Q: What does HSE06 hybrid DFT give for hexagonal Tl2ZrGe3O9 (P63/m)?
A: The total magnetic moment per atom is 0.0 μ_B/atom.

Task: estimate the r2SCAN meta-GGA result for tetragonal TaPd5Be4 (P4/mmm).
Answer: total magnetic moment per atom 0.0 μ_B/atom

Q: What does r2SCAN meta-GGA give for tetragonal BaSr2Ca2F10 (I4/mmm)?
A: The total magnetic moment per atom is 0.0 μ_B/atom.

Q: What does r2SCAN meta-GGA give for tetragonal Ta2Pd9Ag (I4/mmm)?
A: The total magnetic moment per atom is 0.0 μ_B/atom.

Task: estimate the DFT-LDA result for tetragonal CaRh2Ge2 (I4/mmm).
Answer: total magnetic moment per atom 0.0 μ_B/atom

Task: estimate the r2SCAN meta-GGA result for monoclinic LiBi3Si2O9 (P21/c).
Answer: total magnetic moment per atom 0.0 μ_B/atom

Q: What does r²SCAN+U give for triclinic Cu7NiCr8O32 (P-1) (remark: the magnetic order is undecided)?
A: The total magnetic moment per atom is 0.1 μ_B/atom.

Task: estimate the HSE06 hybrid DFT result for tetragonal TlGaTe2 (I4/mcm).
Answer: total magnetic moment per atom 0.0 μ_B/atom

Q: What does r2SCAN meta-GGA give for Cr2Si2O7 (C2/m)?
A: The total magnetic moment per atom is 0.0 μ_B/atom.

Task: estimate the optB86b-vdW result for rhombohedral BiInSe3 (R-3m).
Answer: total magnetic moment per atom 0.0 μ_B/atom

Q: What does r²SCAN0 give for Bi11SnF36 (C2) (remark: the magnetic order is undecided)?
A: The total magnetic moment per atom is 0.0 μ_B/atom.

Q: What does r²SCAN+D4 give for orthorhombic Si2S (Cmcm)?
A: The total magnetic moment per atom is 0.0 μ_B/atom.

Experiment gives MnCoNiSn (F-43m) a saturation moment per atom of 1.2 μB (5 K, magnetisation isotherm to 50 kOe).
Q: What does r2SCAN meta-GGA give for quaternary Heusler MnCoNiSn?
A: The total magnetic moment per atom is 1.5 μ_B/atom.

Task: estimate the r²SCAN+rVV10 result for ZrSnO4 (C2/c).
Answer: total magnetic moment per atom 0.0 μ_B/atom

Task: estimate the HSE06 hybrid DFT result for monoclinic Mg2ZnTe3 (Cc).
Answer: total magnetic moment per atom 0.0 μ_B/atom

Task: estimate the r2SCAN meta-GGA result for monoclinic NaCaFeReO6 (P21).
Answer: total magnetic moment per atom 0.4 μ_B/atom

Q: What does r2SCAN meta-GGA give for monoclinic Sr2Sn3O8 (C2/m)?
A: The total magnetic moment per atom is 0.0 μ_B/atom.

Task: estimate the r²SCANh result for monoclinic Cu16MgZn7Si8S32 (Cm).
Answer: total magnetic moment per atom 0.0 μ_B/atom

Task: estimate the r2SCAN meta-GGA result for Ta8Ru (I4/mmm).
Answer: total magnetic moment per atom 0.0 μ_B/atom

Q: What does r2SCAN meta-GGA give for MoCoPt2 (P4/mmm) (remark: the magnetic order is undecided)?
A: The total magnetic moment per atom is 0.1 μ_B/atom.

Task: estimate the r2SCAN meta-GGA result for rhombohedral TiAl8C7 (R-3m).
Answer: total magnetic moment per atom 0.0 μ_B/atom

Q: What does r2SCAN meta-GGA give for corundum-type Tl2O3?
A: The total magnetic moment per atom is 0.0 μ_B/atom.

Q: What does PBE0 give for Ca7ScF16 (Fm-3m) (remark: the magnetic order is undecided)?
A: The total magnetic moment per atom is 0.0 μ_B/atom.

Q: What does DFT (PBEsol) give for hexagonal Y2GaTe (P63/mmc)?
A: The total magnetic moment per atom is 0.0 μ_B/atom.